Simulation summary

* 2H-YCuO$_2$ in P6$_3$/mmc, ε$_{biax}$ = -1.5% in the (0001) plane: PBEsol onset of strong absorption (10 per μm) 2.884 eV, reflectance at 589 nm 18.86 %, refractive index at 589 nm 2.535, extinction coefficient at 589 nm 0.000, refractive index at 193 nm 1.801, extinction coefficient at 193 nm 0.727
* CdMoF$_6$ in R$\bar{3}$, ε$_{biax}$ = +0.8% in the (0001) plane: WC largest spin moment on one atom 1.544 μB, energy relative to the unstrained cell 0.191 meV/atom, mean in-plane stress, positive in tension 0.178 GPa
* SrVS3 in Pm-3m, on the lattice of SrSiS3: vdW-DF2 net moment 0.22 μB per atom
* C$_2$N$_4$O$_4$S$_3$ in C2/c, (001) biaxial strain, ε$_∥$ = -3%, ε$_⊥$ = 0: HSE06+D3 theoretical smallest direct gap 2.697 eV, energy relative to the unstrained cell 3.548 meV/atom, mean in-plane stress, positive in tension -0.931 GPa
* RbKS in Pnma: MS-PBEl hole mass (harmonic mean over directions) 2.060 m_e
* C$_{12}$H$_{16}$CdN$_2$S$_8$ in C2/m: HSE06+D3(BJ) (remark: doubtful: it includes the strain energy of another functional's geometry) energy of formation -0.03 eV per atom
* CsNa2AsO4 in I-42m: PET-MAD-S 1.6 (machine-learned potential) shear modulus (Hill average) 18.29 GPa, Young's modulus (Hill average) 48.53 GPa, elastic constant C11 86.49 GPa, elastic constant C12 38.21 GPa, elastic constant C13 29.59 GPa, elastic constant C33 61.61 GPa
* magnesite (MgCO$_3$): vdW-DF2 volume 9.9 Å³ per atom [observed: volume 9.31 Å³/atom (297 K, diffraction)]